Computed values

crystal & symmetry & case & theory & remark & result & measured \\
\hline
MoO3 & Cmcm & -0.8% biaxial strain in the (010) plane & rev-vdW-DF2 & - & strain-induced change in total energy 2.115 meV/atom; avg. in-plane stress (+ = tension) -3.197 GPa & - \\
rhombohedral Al$_2$LaO$_6$Y & R32, No. 155 & +2.4% biaxial strain in the (0001) plane, other dimensions held & MACE-MPA-0 (machine-learned potential) & - & strain-induced change in total energy 18.12 meV/atom; avg. in-plane stress (+ = tension) 10.70 GPa & - \\
Bi2 S1 Se1 Te1 & - & 2D sheet & DFT-r2SCAN & doubtful & E$_{vac}$ − E$_{CBM}$ 4.63 eV & - \\
rock-salt AsSn & Fm$\bar{3}$m, No. 225 & - & DFT-PBE & - & incompressibility 62 GPa & - \\
tetragonal ordered Cd$_{0.2}$Hg$_{0.8}$Te & I$\bar{4}$m2, No. 119 & -0.75% biaxial strain in the (100) plane & Stillinger-Weber (force field) & - & strain-induced change in total energy 0.794 meV/atom; avg. in-plane stress (+ = tension) -0.502 GPa & - \\
Ca4ZnO5 & I4/mmm & - & DFT-r2SCAN & - & computed band gap 2.97 eV & - \\
monoclinic O$_2$Si & C2/c, No. 15 & +3% uniaxial strain along [001] & revPBE+D3(BJ) & doubtful & reciprocal of the direction-averaged inverse hole effective mass 1.786 mₑ & - \\
NiAgCu2 & P-3m1 & - & WC & doubtful & net magnetic moment μ 0.05 μB per atom & - \\
monoclinic Co$_2$Li$_3$O$_6$Ru & C2/m, No. 12 & - & PBE+U & - & volume 9.4 Å³/atom & - \\
monoclinic ordered Hf$_{0.5}$Zr$_{0.5}$Si & P2$_1$/c, No. 14 & - & r2SCAN+SOC & - & DOS within ~0.4 eV of E$_F$ 0.257 states/eV per atom & - \\
In3Ga2P3As2 & Imm2 & - & DFT (LDA) & - & volume 23.6 Å³/atom & - \\
hexagonal Mo$_3$N$_4$Nb & P$\bar{6}$m2, No. 187 & P-6m2 order with 12% unlike pairs & PET-MAD-S 1.6 (machine-learned potential) & - & formation energy from the elements -0.67 eV/atom & - \\
cubic CaNb$_2$O$_6$Sr & Fm$\bar{3}$m, No. 225 & - & MACE-MPA-0 (machine-learned potential) & without LO-TO splitting & highest phonon wavenumber at q = 0 (without LO–TO splitting) 728 cm^-1 & - \\
orthorhombic ordered Hf$_{0.25}$Zr$_{0.75}$O$_2$ & Pmm2, No. 25 & -2.4% uniaxial strain along [010], other dimensions held & DFT-PBEsol & - & mean nearest-neighbour distance 2.058 Å; d$_{min}$(O–first shell) 2.044 Å; longest O–X distance (X = first-shell neighbor) 2.587 Å & - \\
rhombohedral Co$_3$RuSi$_8$ & R$\bar{3}$m, No. 166 & at 2.5 GPa & DFT-r2SCAN & - & DOS within ~0.4 eV of E$_F$ 0.314 states/eV per atom & - \\
monoclinic Cr$_2$N$_5$Nb$_3$ & C2/m, No. 12 & +3.6% biaxial strain in the (100) plane & DFT-PBE & - & longest N–X distance (X = first-shell neighbor) 2.269 Å; lattice strain Δd/d$_0$ of the (100) planes -2.708 % & - \\
Co3Pt3Al2 & Fmmm & no spin & DFT (LDA) & - & DOS within ~0.4 eV of E$_F$ 1.314 states/eV per atom & - \\
fcc Ti & - & - & DFT-PBEsol & - & elastic constant C$_{44}$ 58.54 GPa; isotropic Poisson ratio (VRH) 0.355; polycrystalline longitudinal sound velocity 5.868 km s⁻¹; speed of sound (shear waves, polycrystal) 2.786 km s⁻¹; θ$_D$ from elastic constants 364.8 K & Ti (P63/mmc): Poisson's ratio 0.32 (polycrystal, 295 K), longitudinal speed of sound 6.07 km/s (polycrystal, 295 K), transverse speed of sound 3.11 km/s (polycrystal, 293 K); Ti (hexagonal, P63/mmc): Debye temperature 426 K (approximate) \\
4H-CSi & - & +2.4% uniaxial strain along [1-100] & DFT-HSE06 & - & computed band gap 3.01 eV & unstrained CSi (4H, P63mc): band gap 3.2 eV (scanning tunnelling spectroscopy) \\
rhombohedral AlCu$_2$Ir & R3m, No. 160 & at 7.5 GPa & DFT-r2SCAN & - & volume 12.3 Å³/atom & - \\
monoclinic Ga$_6$WZr & C2/m, No. 12 & -2% biaxial strain in the (010) plane & MACE-MPA-0 (machine-learned potential) & - & volume 15.8 Å³/atom & - \\
MoP & P-6m2 & -0.75% biaxial strain in the (0001) plane & DFT-PBE & - & length of lattice vector a 3.218 Å; lattice constant c 3.208 Å; ρ 7.327 g/cm^3; mean nearest-neighbour distance 2.454 Å; d$_{min}$(Mo–first shell) 2.454 Å; longest Mo–X distance (X = first-shell neighbor) 2.454 Å & unstrained MoP (P-6m2): density 7.271 g/cm³ (X-ray); unstrained MoP (WC type, hexagonal, P-6m2): a = 3.23, c = 3.207 Å \\
rutile (O$_2$Ti) & - & - & DFT-PBEsol & - & length of lattice vector a 4.594 Å; lattice constant c 2.943 Å; ρ 4.270 g/cm^3; mean nearest-neighbour distance 1.944 Å; closest interatomic contact involving titanium 1.944 Å & a = 4.58 Å (rutile), density 4.2 g/cm³ (rutile, specific gravity) \\
trigonal AlB$_3$In$_2$N$_6$ & P31m, No. 157 & - & DFT-PBEsol & - & reciprocal of the direction-averaged inverse hole effective mass 0.658 mₑ & - \\
orthorhombic Ba$_3$O$_9$SnTi$_2$ & Cmm2, No. 35 & +2.4% uniaxial strain along [010] & DFT-PBEsol & - & volume 13.4 Å³/atom & - \\
tetragonal O$_6$SnSr$_2$Ti & P4/mmm, No. 123 & - & SCAN & - & volume 12.7 Å³/atom & - \\
TiTaCV & R3m & - & MACE-MPA-0 (machine-learned potential) & - & formation energy from the elements -0.29 eV/atom & - \\
orthorhombic AlO$_2$SbSe$_2$ & Cmmm, No. 65 & - & TPSS & - & DOS within ~0.2 eV of E$_F$ 0.345 states/eV per atom & - \\
stannite Cu$_2$Se$_4$SnZn & - & +1% biaxial strain in the (100) plane & DFT-PBE & - & volume 24.1 Å³/atom & unstrained Cu2Se4SnZn (I-42m): volume 22.93 Å³/atom (diffraction) \\
tetragonal Cl$_4$CsSc & P4$_2$/nmc, No. 137 & - & PET-MAD-S 1.6 (machine-learned potential) & - & lowest zone-center optical phonon frequency (negative if imaginary) -41.59 cm^-1 & - \\
rhombohedral GeN$_4$Si$_2$ & R3m, No. 160 & -3% uniaxial strain along [0001] & PET-OMat-S (machine-learned potential) & - & strain-induced change in total energy 16.43 meV/atom; σ (uniaxial, tension positive) -19.64 GPa & - \\
Zr2TaNb2N5 & R3m & - & PET-MAD-S 1.6 (machine-learned potential) & - & formation energy from the elements -1.46 eV/atom & - \\